Simulation summary

tetragonal ordered Cd₀.₅Zn₀.₅O (#115) | B3LYP | computed width of the largest electronic gap close to EF: 1.817 eV | computed HOMO-LUMO energy gap ΔEHL: 1.817 eV
trigonal ordered Ga₀.₅Al₀.₅N (#156) | GGA-PBEsol | computed width of the largest electronic gap close to EF: 2.507 eV | computed HOMO-LUMO energy gap ΔEHL: 2.507 eV
rhombohedral ordered Sc₀.₅Ga₀.₅N (#166), neutral N vacancy (V_N), supercell size: 28 atoms | GGA-PBEsol | computed width of the largest electronic gap close to EF: 0.752 eV | computed HOMO-LUMO energy gap ΔEHL: 0.000 eV
monoclinic ordered KCl₀.₆Br₀.₄ (#12), S substituting for Cl (S_Cl) (site 2 of 2), doped with 11.1% sulfur | HSE06@PBE | computed width of the largest electronic gap close to EF: 2.778 eV | computed HOMO-LUMO energy gap ΔEHL: 1.960 eV | total spin moment ms of the cell: 1 μ_B | maximum spin magnetic moment on a single atom: 0.440 μ_B
monoclinic ordered InGa₀.₅Al₀.₅O₃ (#8), neutral Al on the In site (Al_In) (6-fold site), supercell size: 30 atoms | HSE06@PBE | computed width of the largest electronic gap close to EF: 2.947 eV | computed HOMO-LUMO energy gap ΔEHL: 2.947 eV
trigonal ordered Sn₀.₅Si₀.₅C (#156) | HSE | computed width of the largest electronic gap close to EF: 1.869 eV | computed HOMO-LUMO energy gap ΔEHL: 1.869 eV
ZnTiO2Cl2, Br substituting for Cl (next to 2 Ti) in a sheet, 1 in 8 | GGA-PBE | computed width of the largest electronic gap close to EF: 2.197 eV | computed HOMO-LUMO energy gap ΔEHL: 2.197 eV
tetragonal ordered Ge₀.₈Si₀.₂ (#119) | r2SCAN+rVV10 | computed width of the largest electronic gap close to EF: 0.555 eV | computed HOMO-LUMO energy gap ΔEHL: 0.555 eV; vs experiment: Ge0.8Si0.2 (alloy, Fd-3m): band gap = 0.86 eV (single crystal)
trigonal ordered Hf₀.₅Zr₀.₅S₁.₅Se₀.₅ (#156) | GLLB-SC | computed width of the largest electronic gap close to EF: 1.179 eV | computed HOMO-LUMO energy gap ΔEHL: 1.179 eV
orthorhombic LiHS (#26), neutral S vacancy (V_S) (site 1 of 2), supercell size: 24 atoms | GGA-PBEsol | computed width of the largest electronic gap close to EF: 3.629 eV | computed HOMO-LUMO energy gap ΔEHL: 3.629 eV
rhombohedral NaLuS₂ (#166) | r2SCAN+rVV10 | computed width of the largest electronic gap close to EF: 2.580 eV | computed HOMO-LUMO energy gap ΔEHL: 2.580 eV
tetragonal PbTiO₃, Sb substituting for Pb (Sb_Pb), doped with 25% antimony | HSEsol | computed width of the largest electronic gap close to EF: 2.474 eV | computed HOMO-LUMO energy gap ΔEHL: 0.524 eV | total spin moment ms of the cell: 0.998 μ_B | maximum spin magnetic moment on a single atom: 0.264 μ_B
hexagonal ordered W₀.₅Mo₀.₅SSe (#187), P substituting for S (P_S), substituted fraction x = 1/8 | LDA | computed width of the largest electronic gap close to EF: 0.410 eV | computed HOMO-LUMO energy gap ΔEHL: 0.000 eV; vs experiment: W0.5Mo0.5SSe (alloy, P63/mmc): optical gap = 1.74 eV (nanostructure, UV-Vis absorbance)
tetragonal TlInSe₂, Zn substituting for Tl (Zn_Tl), doped with 25% zinc | GGA-PBEsol | computed width of the largest electronic gap close to EF: 0.938 eV | computed HOMO-LUMO energy gap ΔEHL: 0.000 eV; vs experiment: undoped TlInSe2 (I4/mcm): band gap = 1.22 eV (single crystal, 300 K, indirect)
orthorhombic MgZnSiO₄ (#24), Al substituting for Zn (Al_Zn), substituted fraction x = 1/4 | HSEsol | computed width of the largest electronic gap close to EF: 4.704 eV | computed HOMO-LUMO energy gap ΔEHL: 0.000 eV
monoclinic ordered Ge₀.₅Si₀.₅O₂ (#4), F substituting for O (F_O) (site 1 of 4), substituted fraction x = 1/16 | PBE0@PBE (remark: doubtful) | computed width of the largest electronic gap close to EF: 2.766 eV
cubic HgAl₂S₄ (#227), Co substituting for Al (Co_Al), doped with 25% cobalt | r2SCAN0 | computed width of the largest electronic gap close to EF: 2.591 eV | computed HOMO-LUMO energy gap ΔEHL: 2.591 eV
triclinic GeCSi₁₀ (#1) | HSE03 | computed width of the largest electronic gap close to EF: 0.428 eV | computed HOMO-LUMO energy gap ΔEHL: 0.428 eV
Rb3AuO2 (R-3c), neutral Rb vacancy, 24-atom cell | GGA-PBE | computed width of the largest electronic gap close to EF: 1.962 eV | computed HOMO-LUMO energy gap ΔEHL: 0.000 eV
rutile MgF2 (P42/mnm) | LDA | computed width of the largest electronic gap close to EF: 6.498 eV | computed HOMO-LUMO energy gap ΔEHL: 6.498 eV; vs experiment: optical gap = 11.8 eV (single crystal)
monoclinic ordered Mg₀.₂Zn₀.₈O (#12), Sn substituting for Zn (Sn_Zn) (site 1 of 2), substituted fraction x = 1/12 | GGA-PBEsol | computed width of the largest electronic gap close to EF: 1.064 eV | computed HOMO-LUMO energy gap ΔEHL: 1.064 eV; vs experiment: Mg0.2Zn0.8O (wurtzite, P63mc): band gap = 3.58 eV (film, 300 K, UV-Vis transmittance and reflectance)
monoclinic Al₅BP₆ (#8), neutral H at an interstitial site (Hᵢ), supercell size: 36 atoms | PBE+D3(BJ) (remark: doubtful) | computed width of the largest electronic gap close to EF: 0.370 eV
β-Ge₃N₄ | HSE03 | computed width of the largest electronic gap close to EF: 3.249 eV | computed HOMO-LUMO energy gap ΔEHL: 3.249 eV
rhombohedral ordered Cd₀.₅Zn₀.₅S (#160) | HSE06@PBE | computed width of the largest electronic gap close to EF: 2.371 eV | computed HOMO-LUMO energy gap ΔEHL: 2.371 eV
monoclinic ordered GeS₀.₅Te₀.₂₅Se₀.₂₅ (#6) | HSE | computed width of the largest electronic gap close to EF: 1.103 eV | computed HOMO-LUMO energy gap ΔEHL: 1.103 eV
monoclinic GaAl₅N₆ (#8), neutral O at an interstitial site (Oᵢ), supercell size: 36 atoms | LDA | computed width of the largest electronic gap close to EF: 3.294 eV | computed HOMO-LUMO energy gap ΔEHL: 3.294 eV
HfZr₂Se₆, S substituting for Se (S_Se) in a sheet, substituted fraction x = 1/24 | HSE | computed width of the largest electronic gap close to EF: 1.100 eV | computed HOMO-LUMO energy gap ΔEHL: 1.100 eV
rhombohedral Zn₃InAlO₆ (#160) | r²SCAN | computed width of the largest electronic gap close to EF: 1.844 eV | computed HOMO-LUMO energy gap ΔEHL: 1.844 eV
tetragonal ordered ZrGe₀.₅Si₀.₅O₄ (#115), Al substituting for Zr (Al_Zr), substituted fraction x = 1/4 | r²SCAN | computed width of the largest electronic gap close to EF: 5.039 eV | computed HOMO-LUMO energy gap ΔEHL: 0.000 eV
N-phase NaNbO₃, N substituting for O (N_O), doped with 16.7% nitrogen | B3LYP | computed width of the largest electronic gap close to EF: 1.016 eV | computed HOMO-LUMO energy gap ΔEHL: 0.000 eV | total spin moment ms of the cell: 1 μ_B | maximum spin magnetic moment on a single atom: 0.596 μ_B; vs experiment: undoped NaNbO3 (Pbcm): band gap = 3.4 eV (photoconductivity)
rhombohedral YAl₃O₆ (#146) | revTPSS | computed width of the largest electronic gap close to EF: 5.326 eV | computed HOMO-LUMO energy gap ΔEHL: 5.326 eV
tetragonal ordered CsCl₀.₅Br₀.₅ (#123), at a (001) biaxial strain of +1.2% | PBE+D3(BJ) | computed width of the largest electronic gap close to EF: 4.801 eV | computed HOMO-LUMO energy gap ΔEHL: 4.801 eV